Calculated properties

HSE gives LaRhP [I4₁md] an enthalpy of formation of -1.47 eV/atom.
GGA-PBEsol predicts that Hf₂SnSb₃ [P4̄m2] (+0.75% biaxial strain in the (100) plane) has a V/N of 23.3 Å3/atom.
MACE-MPA-0 (machine-learned potential) predicts that AgNi₂VS₄ [P4̄2m] (-1.2% uniaxial strain along [110]) has a V/N of 20.9 Å3/atom.
rSCAN gives Cs₂PtC₂ [P3̄m1] a V/N of 29.3 Å3/atom. In experiments on it, the volume is 28.71 Å³/atom (diffraction).